Calculated properties

thorium brannerite (ThTi2O6), +3% uniaxial strain along [001], other dimensions held by r²SCAN => hole effective mass (harmonic mean over directions) 1.438 mₑ, strain energy per atom 9.495 meV per atom, uniaxial stress (tension positive) 7.529 GPa
akimotoite (MgSiO3), -2% uniaxial strain along [0001] by PBEsol => lattice parameter a 4.760 angstrom, unit cell dimension c 13.32 angstrom, volumetric mass density 3.827 g/cc, average nearest-neighbour interatomic distance 1.812 angstrom, distance from silicon to the closest atom in its first coordination shell 1.769 angstrom, first-shell Si bond distance (max.) 1.832 angstrom; vs experimental value: unstrained MgSiO3 (ilmenite, R-3): a = 4.72, c = 13.52 Å, density 3.8 g/cm³ (298 K)
Sb2SeTe2, 2D sheet by r²SCAN => ionization energy 5.13 eV
rhombohedral ordered Hf0.25Zr0.75S2 (R-3m), at 7.5 GPa by PBE => theoretical band gap 0.00 eV
C54 TiSi2 (Fddd) by LDA => lowest Γ-point phonon frequency excluding acoustic modes (imaginary reported as negative) 186.7 cm⁻¹
GaTeCl, sheet by PBE0@PBE => theoretical band gap 3.78 eV
In2Al2P3As (Pmm2) by WC => ΔEf -0.37 eV/atom
orthorhombic ZrNiSi2 (Pmn21), +1.6% biaxial strain in the (001) plane by PBE => N(E) within ~0.2 eV of EF 0.286 states/eV per atom, strain energy per atom 6.287 meV per atom, avg. in-plane stress (+ = tension) 4.446 GPa
tetragonal MnAl2Te4 (I-42m), +5.4% shear strain between [001] and [100] by HSEsol => theoretical band gap 1.86 eV
YbZn2Sb2 (P-3m1) by PBEsol => volumetric mass density 7.480 g/cc, average nearest-neighbour interatomic distance 2.760 angstrom, lattice parameter a 4.405 angstrom, unit cell dimension c 7.230 angstrom, mean Zn-site bond distance (CN = 4) 2.692 angstrom; vs experimental value: a = 4.446, c = 7.426 Å
hexagonal Pd6GeSi2 (P-62m), +1% biaxial strain in the (0001) plane by PBEsol => N(E) within ~0.2 eV of EF 0.204 states/eV per atom, avg. in-plane stress (+ = tension) 1.208 GPa
Se (Pm-3m) by PBE+D3(BJ) => cell volume per atom 21.8 Å³/atom; vs experimental value: Se (P21/c): volume 30.13 Å³/atom (diffraction)
Re2O4Cl5 (P1), -0.75% biaxial strain in the (001) plane by PBEsol => maximum spin magnetic moment on a single atom 0.718 μ_B
tetragonal ordered ScVGe0.5Si0.5 (P4mm), +1% uniaxial strain along [100] by PBEsol => N(E) within ~0.2 eV of EF 0.976 states/eV per atom, spin polarization around the Fermi energy 2.18 %, maximum spin magnetic moment on a single atom 0.165 μ_B
W2MoReTe8 (Pm), +1.6% biaxial strain in the (001) plane by PBE+D3(BJ) => cell volume per atom 24.8 Å³/atom
rhombohedral ordered In0.75Ga0.25Se0.5S0.5 (R3m) by r2SCAN+D3(BJ) => lattice parameter a 3.869 angstrom, unit cell dimension c 49.23 angstrom, volumetric mass density 4.966 g/cc, average nearest-neighbour interatomic distance 2.540 angstrom, distance from gallium to the closest atom in its first coordination shell 2.424 angstrom, first-shell Ga bond distance (max.) 2.621 angstrom
PdNiGe2 (Pmn21), +3.6% biaxial strain in the (001) plane by SevenNet-0 (machine-learned potential) => cell volume per atom 15.3 Å³/atom
orthorhombic Co2PtAl (Pmmm), +1.6% biaxial strain in the (100) plane by PBEsol => cell volume per atom 12.5 Å³/atom
cubic ordered AgTa0.5Nb0.5O3 (Fm-3m) by SevenNet-l3i5 (machine-learned potential) => G_VRH 78.09 GPa, Hill Young's modulus EH 207.4 GPa, elastic stiffness constant C11 385.5 GPa, elastic stiffness constant C12 108.7 GPa, elastic stiffness constant C44 52.19 GPa
monoclinic Ti5Mo2C3N4 (Cm), -3% biaxial strain in the (001) plane by MACE-MPA-0 (machine-learned potential) => cell volume per atom 9.5 Å³/atom
monoclinic Sc2InN3 (C2/m) by GLLB-SC => theoretical band gap 3.27 eV
NbS2, 2D sheet, on the lattice of MoS2 by PBE => average nearest-neighbour interatomic distance 2.456 angstrom, out-of-plane distance between the outermost atoms 3.195 angstrom, mean Nb-site bond distance (CN = 8) 2.641 angstrom
tetragonal Ba3Ru2O7 (I4/mmm), +2% uniaxial strain along [001] by LDA (remark: doubtful) => net spin moment 0.07 μB/atom
hexagonal Ni3Sb (P63/mmc) by PBEsol => lowest Γ-point phonon frequency excluding acoustic modes (imaginary reported as negative) 104.8 cm⁻¹
Ge5Si9 (Cm), +1.2% shear strain between [001] and [010] by PW91 => hole effective mass (harmonic mean over directions) 0.173 mₑ
orthorhombic PtCu2Al3 (Fmm2), at 1.5 GPa by PBEsol => N(E) within ~0.2 eV of EF 0.353 states/eV per atom
orthorhombic TaW (Cmmm) by PBE => bulk modulus 247 GPa
monoclinic GeSi2O6 (C2), +3% uniaxial strain along [100] by rigid-ion Morse (force field) => strain energy per atom 2.260 meV per atom, uniaxial stress (tension positive) 1.849 GPa
alpha-LiAlO2 (R-3m), at 3 GPa by r2SCAN+D3(BJ) => theoretical lowest direct band-gap energy E_dir 7.818 eV
orthorhombic ordered Sn0.5Ge0.5 (Pmma) by LAK => cell volume per atom 30.8 Å³/atom
InBN2 (P3m1) by r2SCAN+rVV10 => cell volume per atom 10.5 Å³/atom
rhombohedral NiCoO2 (R-3m), on the lattice of PdCoO2 by PBEsol => average nearest-neighbour interatomic distance 1.909 angstrom, mean Ni-site bond distance (CN = 2) 1.903 angstrom